First-principles data

Bi$_{12}$SiO$_{20}$ (bismuth silicon oxide) (#197) by r2SCAN shifted to the HSE06 gap+SOC => zero-frequency electronic refractive index 2.37, ε$_{inf}$ 5.60, refractive index n (λ = 589 nm) 2.48, Abbe value 15, lowest photon energy with direct absorption coefficient α$_{dir}$ ≥ 1 μm⁻¹ 3.47 eV, calculated blueshift of the absorption onset from the bandgap 0.22 eV [experimental value: refractive index 2.54 (single crystal, at 633 nm), electronic permittivity 5.7 (long-wavelength limit of the refractive index squared)]
C$_6$H$_{15}$CdN$_9$O$_3$ (#9) by r2SCAN+rVV10 shifted to the HSE06 gap => index of refraction at 589 nm along a principal axis tilted 26° from a 1.58, b-axis refractive index at 589 nm 1.71, RI at 589 nm (35° from the c axis) 1.72
La$_3$PO$_3$ (#12) by r2SCAN => formation energy -3.1 eV atom⁻¹
N$_2$H$_4$·H$_2$O (#152) by r2SCAN+SOC => spin-splitting energy ΔE (VB) 0.00 meV, conduction-band spin splitting Δ$_c$ 0.00 meV
wurtz-stannite Li$_2$CdGeO$_4$ by r2SCAN => incompressibility 83 GPa
La$_2$Ni$_4$Al$_5$ (#69) by r2SCAN => electronic density of states at the Fermi level N(E$_F$) 0.47 per eV per atom
SrMg$_4$In$_8$ (#139) by r2SCAN => mean atomic volume 25 Å³/atom
Pd$_6$Ga$_2$Sb (#189) by r2SCAN => modulus of the antimony nuclear quadrupole coupling e²Qq/h 142 MHz, frequency of the uppermost Sb NQR line 42.5 MHz
Au$_8$ZnAl$_2$ (#12) by r2SCAN => CIE L* 88, redness (a*) 0.00, CIELAB yellow-blue coordinate b* 1, chroma in the CIE L*a*b* colour space 1
LaCeO2Te (I4mm) by r2SCAN => formation energy -3.3 eV atom⁻¹
ZrTaGa (#69) by r2SCAN => worst-axis ρ$_{0λ}$ 27.6 ×10⁻¹⁶ Ω m²
Ca$_4$In$_5$Ga$_2$ (#10) by r2SCAN => Ga 4p electron count per atom (filled states) 2.5, occupied Ga 4p band centre relative to E$_F$ -2.35 eV